DFT results

r²SCAN+rVV10 predicts that a sheet of ScTeCl (+2% uniaxial strain along a shortest lattice vector) has an E_vac − E_VBM of 7.2 eV.
r2SCAN predicts that CS2Ti2 in I4/mmm, tetragonal (6 GPa) has a computed electronic band gap of 0.0 eV.
r²SCAN+D3(BJ) predicts that SnCdO2 (tin cadmium oxide) in P4mm, tetragonal has a computed electronic band gap of 0.6 eV.
PBEsol gives VNbO4 (vanadium niobium oxide) in P-421m, tetragonal (ferromagnetic (100) sheets with alternating magnetization) a magnetization M of 0.0 μB per atom.
rSCAN gives NbPtSe2Te2 in P2/m, monoclinic an electronic density of states near the Fermi level (within about 0.2 eV) of 0.555 states/eV per atom.
GLLB-SC gives hexagonal ILi ((0001) plane strained biaxially by -2.25%, remaining dimensions unchanged) an electron effective mass of 0.35 m_e.
PBEsol predicts that YSc3AlN5 (yttrium scandium aluminum nitride) in Cm, monoclinic ((010)-plane biaxial strain: -0.5%) has a computed min. direct gap of 0.839 eV.
Measurements on GaP (P63mc) find a band gap of 2.19 eV (nanostructure, film, 10 K, photoluminescence excitation). GW (G0W0@PBE) predicts that 2H-GaP has a computed min. direct gap of 2.160 eV.
PBE predicts that intermetallic NbMo in Cmmm, orthorhombic has a computed electronic band gap of 0.0 eV.
r2SCAN predicts that intermetallic CoCu in R-3m, rhombohedral has an electronic density of states near the Fermi level (within about 0.2 eV) of 0.532 states/eV per atom, a ⟨vF⟩ of 5.326 10⁵ m/s, a spin polarization P close to the Fermi level of -49.13 % and a highest spin moment of any atom of 1.850 μB.
MACE-MPA-0 (machine-learned potential) predicts that intermetallic CoAu2Ag in Pmm2, orthorhombic has a formation energy of 0.2 eV/atom.
PET-OMAD-S (machine-learned potential) predicts that intermetallic Hf2AgCd in P4mm, tetragonal ((001) plane strained biaxially by +3%, remaining dimensions unchanged) (remark: without LO-TO splitting) has a highest Γ-point phonon frequency of 143 cm⁻¹.